First-principles data

According to r2SCAN meta-GGA, Mn3FeNi2 (space group P4/mmm) (-3% biaxial strain in the (110) plane) (remark: without LO-TO splitting) has a highest phonon wavenumber at q = 0 (without LO–TO splitting) of 331 cm^-1.
Experiment gives BiSeBr (Pnma) a highest zone-centre phonon of 180 cm⁻¹ (film, Raman). At the r2SCAN+D3(BJ) level, bismuth selenobromide (space group P2_1/m) (remark: without LO-TO splitting) shows a highest phonon wavenumber at q = 0 (without LO–TO splitting) of 183 cm^-1.
According to MACE-MPA-0 (machine-learned potential), HfNbSiN (space group R3m) (remark: without LO-TO splitting) has a highest phonon wavenumber at q = 0 (without LO–TO splitting) of 391 cm^-1.
At the r2SCAN meta-GGA level, Mg4Mn4Si3Ge (space group I4mm) (+1% uniaxial strain along [110]) (remark: not the ground state; doubtful: the cells may be in different spin or electronic states, so their differences needn't come from the stated change; without LO-TO splitting) shows a highest phonon wavenumber at q = 0 (without LO–TO splitting) of 342 cm^-1.
At the HSE06+D3(BJ) level, titanium diselenide (space group P6_3mc) (+1.6% biaxial strain in the (0001) plane, other dimensions held) (remark: without LO-TO splitting) shows a highest phonon wavenumber at q = 0 (without LO–TO splitting) of 340 cm^-1.
At the r2SCAN+D3(BJ) level, Cu2ZnI4 (space group I-42m) (remark: without LO-TO splitting) shows a highest phonon wavenumber at q = 0 (without LO–TO splitting) of 176 cm^-1.
According to PET-OMat-S (machine-learned potential), Y4ZnGa3 (space group P4/mmm) (remark: without LO-TO splitting) has a highest phonon wavenumber at q = 0 (without LO–TO splitting) of 206 cm^-1.
According to DFT-LDA, CsCdP (space group P6_3/mmc) (remark: without LO-TO splitting) has a highest phonon wavenumber at q = 0 (without LO–TO splitting) of 283 cm^-1.